Task: estimate the PBE result for Ge8Si7C [Cm, No. 8] (at 2 GPa).
Answer: calculated band gap 0.00 eV

Q: What does PBEsol give for WVSb2 [P-6m2, No. 187]?
A: The density of states within about 0.2 eV of the Fermi level is 0.894 states/eV per atom, the mean Fermi velocity is 2.513 10⁵ m/s and the largest spin moment on one atom is 0.000 μB.

Task: estimate the HSE06 result for ZnS2O5 [Pbcn, No. 60] (on the lattice of ZnSe2O5).
Answer: calculated smallest direct gap 4.536 eV

Q: What does PBEsol give for YScAlN3 [Imm2, No. 44] (+1.2% biaxial strain in the (001) plane)?
A: The hole mass (harmonic mean over directions) is 0.408 m_e, the energy relative to the unstrained cell is 4.230 meV/atom and the mean in-plane stress, positive in tension is 5.027 GPa.

Q: What does r2SCAN give for LaInPb [I41md, No. 109]?
A: The density of states within about 0.2 eV of the Fermi level is 0.560 states/eV per atom.

Q: What does GFN1-xTB (tight binding) give for a sheet of Mo4Se7S (-1% biaxial strain in its plane) (remark: doubtful)?
A: The hole mass (harmonic mean over directions) is 1.103 m_e.

Task: estimate the PBEsol result for Mn2Co2N [P4/mmm, No. 123] (+2% biaxial strain in the (110) plane) (remark: doubtful).
Answer: strain normal to the (110) plane -1.162 %

Task: estimate the rev-vdW-DF2 result for cinnabar mercury telluride (at 0.5 GPa) (remark: without LO-TO splitting).
Answer: top optical phonon 159 cm⁻¹
As measured, HgTe (zinc blende, F-43m) has a highest zone-centre phonon of 116 cm⁻¹ (film, 1.5 K, resonant Raman scattering).

Task: estimate the PBEsol result for CuSbBiS [P4/nmm, No. 129] (at 3 GPa).
Answer: density of states within about 0.2 eV of the Fermi level 0.428 states/eV per atom

Q: What does PBEsol give for L10 iron platinum?
A: The density is 15.56 g/cm³, the mean distance to the nearest neighbour is 2.657 Å, the lattice constant a is 2.683 Å, the lattice constant c is 3.721 Å and the mean distance from the Pt site to its 12 nearest neighbours is 2.666 Å.
Experiment gives it a = 2.719, c = 3.722 Å (CuAu type (L1_0), primitive tetragonal cell, c/a = 1.369). Experiment gives FePt (tetraferroplatinum, P4/mmm) a density of 15.07 g/cm³.

Task: estimate the LDA result for CdZnSe2 [P3m1, No. 156].
Answer: elastic constant C33 115.2 GPa, elastic constant C44 18.33 GPa, Poisson's ratio (Hill average) 0.343, longitudinal speed of sound in a polycrystal 3.991 km/s, transverse speed of sound in a polycrystal 1.950 km/s and elastic Debye temperature 224.3 K

Q: What does WC give for α-Sr3P2O8 [R-3m, No. 166]?
A: The volume is 12.5 Å³ per atom.
Experiment gives it a volume of 12.69 Å³/atom (diffraction).

Q: What does revPBE give for Bi2TiAlO6 [P4/mmm, No. 123]?
A: The volume is 12.0 Å³ per atom.

Task: estimate the SevenNet-l3i5 (machine-learned potential) result for Ag5CuSn2 [Pmm2] (remark: without LO-TO splitting).
Answer: top optical phonon 138 cm⁻¹

Q: What does PBE give for CaBaTi2O6 [P4/mmm, No. 123]?
A: The calculated band gap is 1.82 eV.

Q: What does PET-OMat-S (machine-learned potential) give for AgY3S3TeSe [P-6]?
A: The volume is 37.7 Å³ per atom.